crystal & symmetry & system & method & remark & result & expt. \\
\hline
t-SnBaF₄ & - & Sn-site Pb, substituted fraction x = 1/4 & r2SCAN+D3(BJ) & - & a-axis lattice constant 4.358 Å; average bond length at the dopant site (5 nearest neighbors) 2.324 Å; ΔV_atom/V_atom 0.576 % & - \\
ordered Sn₀.₅Ge₀.₅ & Imm2 & Ge-site As (site 2 of 5), dopant: As, 10% & r²SCAN & - & a-axis lattice constant 4.370 Å; b lattice parameter 4.353 Å; lattice parameter c 30.70 Å; average bond length at the dopant site (4 nearest neighbors) 2.714 Å; ΔV_atom/V_atom 1.233 % & - \\
TiBrCl & P4/nmm & - & WC & - & magnetic moment 0.7 μB per atom & - \\
WGeSi & I4mm & neutral vacancy on the Si sublattice, supercell size: 27 atoms & GGA-PBEsol & - & average displacement of first-nearest-neighbor atoms away from the defect site -0.016 Å; maximum host-atom displacement Δr_max 0.217 Å & - \\
LaOBiTe₂(1 1 0) slab & P4/nmm & 8.5 Å thin film & HSE & - & E_vac − E_VBM 4.8 eV & - \\
ordered Ga₀.₇₅Al₀.₂₅N & P3m1 & N-site O (site 3 of 4), substituted fraction x = 1/16 & r²SCAN & doubtful: it includes the strain energy of another functional's geometry & ΔE_sub -0.5 eV & - \\
ordered Mg₀.₈Zn₀.₁Cd₀.₁O & R3̄m & - & GGA-PBE & - & hole effective mass mh* harmonically averaged over directions 1.511 m_0 & - \\
ordered Sc₀.₅In₀.₅N & Pm & neutral native N interstitial, 24-atom supercell, elemental reference states & GGA-PBEsol & doubtful: it relaxed to a cell whose proportions differ from the given one's by over 8% & formation energy 3.1 eV & - \\
Sn₂GeSe₆ & C2/m & - & PBE+D3(BJ) & - & ΔEf -0.3 eV per atom & - \\
ordered Ta₀.₅Nb₀.₅C & C2/m & - & r²SCAN & - & atomic volume 11 A^3/atom & - \\
6R-CaSi₂ & R3̄m & - & LDA & - & near-Fermi-level density of states (DOS, window half-width ≈ 0.4 eV) 0.193 states/eV per atom & - \\
fcc Sc & - & - & r²SCAN & - & a-axis lattice constant 4.651 Å; ρ 2.967 g/cm³; average nearest-neighbor distance 3.289 Å; shortest interatomic distance 3.289 Å & a = 4.541 Å (diffraction); Sc (P63/mmc): density = 3.02 g/cm³ (293 K) \\
NbTiSi₄ & C2 & - & GGA-PBEsol & - & a-axis lattice constant 3.525 Å; b lattice parameter 13.60 Å; lattice parameter c 3.574 Å & - \\
NiPt₂Fe & Pmm2 & - & PET-OMat-S (machine-learned potential) & - & atomic volume 14 A^3/atom & - \\
NbTi₂Hf₂N₅ & R3m & neutral vacancy on the N sublattice (site 1 of 5), supercell size: 40 atoms & r²SCAN & - & average displacement of first-nearest-neighbor atoms away from the defect site 0.049 Å; maximum host-atom displacement Δr_max 0.137 Å & - \\
Sc₂YN₃(0 1 0) slab & Immm & 4.6 Å thin film & LDA & - & electron affinity (EA) 3.1 eV & - \\
PtSeTe & P3m1 & - & r²SCAN & - & near-Fermi-level density of states (DOS, window half-width ≈ 0.2 eV) 0.294 states/eV per atom; average Fermi velocity 5.210 10⁵ m/s & - \\
rock-salt CaS(0 0 1) slab & Fm3̄m & 8.5 Å thin film & HSE & - & electron affinity (EA) 1.9 eV & - \\
MoWCSi & Pmm2 & C-site N, ε_biaxial = +0.5%, strain plane (100) in the ordered-cell basis, N doping level 12.5% & GGA-PBE & - & near-Fermi-level density of states (DOS, window half-width ≈ 0.4 eV) 0.460 states/eV per atom & - \\
Si₃C(112̄0) slab & P3m1 & 10.1 Å thin film & PET-OMat-S (machine-learned potential) & - & specific surface energy 0.6 J/m² & - \\
Cd2Hg3ZnTe6 & Cm & - & Stillinger-Weber (force field) & - & bulk modulus B 44 GPa & - \\
ordered AlTe₀.₅Se₀.₂₅S₀.₂₅ & Pm & S-site P, substituted fraction x = 1/4 & RPBE & doubtful: the moment doesn't fit the electron count, so bands are partly filled on this k-mesh & total magnetic moment per cell 0.890 Bohr magnetons; highest spin magnetic moment among all atomic sites 0.331 Bohr magnetons & - \\
BN & P-6m2 & sheet, 3 layers & rVV10 & - & energy of cleavage 0.5 J/m² & - \\
Zn₂C(0 0 1) slab & P4₂/mnm & 4.9 Å thin film & PBEsol+D3(BJ) & - & work function 4.5 eV & - \\
PdAuSn8 & C222 & (010) surface, 11.6 Å film & GGA-PBE & - & work function 4.1 eV & - \\
AlGa₅N₆(101̄0) slab & P31m & 4.8 Å thin film & GGA-PBEsol & - & theoretical smallest valence-to-conduction band gap at the same k-point 1.413 eV & - \\
alpha-FeBiO₃ & - & neutral vacancy on the Bi sublattice, supercell size: 30 atoms & AM05 & - & total magnetic moment per cell 1 Bohr magnetons; highest spin magnetic moment among all atomic sites 3.413 Bohr magnetons & - \\
MnBaGe(1 0 0) slab & P4/nmm & 7.9 Å thin film & LDA & doubtful: this method may have relaxed the cell to another structure than the given one & magnetic moment 0.6 μB per atom & - \\
AlGaInP₃ & Imm2 & - & GGA-PBE & - & atomic volume 23 A^3/atom & - \\
W₂Ta₂CN & P2/m & neutral vacancy on the W sublattice, 24-atom supercell, elemental reference states & GGA-PBEsol & - & formation energy 2.0 eV & - \\
SnSSe & P3m1 & - & revPBE+D3(BJ) & - & atomic volume 23 A^3/atom & - \\
tetragonal GeO₂(1 1 0) slab & - & 6.3 Å thin film & r²SCAN & - & specific surface energy 1.0 J/m² & - \\